| crystal | symmetry | system | theory | remark | result | lab value |
|---|---|---|---|---|---|---|
| As4 Ba3 Ca3 P2 | #155 | - | HSE06 | - | calculated E$_g$ 0.7 eV | - |
| TiS$_3$ (titanium trisulfide) | #11 | substitutional Pb impurity at the S site (Pb$_{S}$) (site 3 of 3), 1 out of 24 | DD-r2SCANH | - | calculated largest energy gap near the Fermi level 0.469 eV; calculated HOMO-LUMO gap 0.469 eV; net spin magnetisation per cell 2 μ_B; largest atomic spin magnetic moment 0.495 μ_B | undoped TiS3 (P21/m): band gap = 1.07 eV (optical absorption) |
| Mo3 Ta1 Ti2 | #156 | - | HSEsol | - | calculated E$_g$ 0.0 eV | - |
| Al3 As1 Ga1 P3 | - | film with its surfaces parallel to the (11$\bar{2}$0) planes, ≈10-Å-thick layer, indices in the ordered crystal's lattice basis | r²SCAN | - | EA 3.9 eV | - |
| Ga1 In1 N3 Y1(001) slab | #4 | 10.6 Å thick film | SCAN+rVV10 | - | EA 2.3 eV | - |
| In3Ga2As2Sb3 | F222 | Zn substituting for In (next to 4 As), 1 in 9 | r²SCAN | - | cell length a 6.152 Å; lattice parameter b 6.142 Å; cell parameter along the c axis 31.11 Å; avg. dopant–NN distance (4 neighbors) 2.496 Å; change in cell volume per atom -1.842 % | - |
| Co1 Fe1 Mn2(100) slab | #139 | 3.4 Å thick film | r²SCAN | - | average DOS within approximately ±0.2 eV of the Fermi level 0.765 states/eV per atom; spin polarisation of the electronic states near the Fermi level -44.98 %; largest atomic spin magnetic moment 3.858 μ_B | - |
| LiNbO3-type zinc metatitanate | - | substitutional vanadium impurity at the Ti site, 1 out of 8 | r2SCAN+rVV10 | doubtful: the run may have ended in a false, metastable or unconverged electronic or spin state | substitutional energy 2.6 eV | - |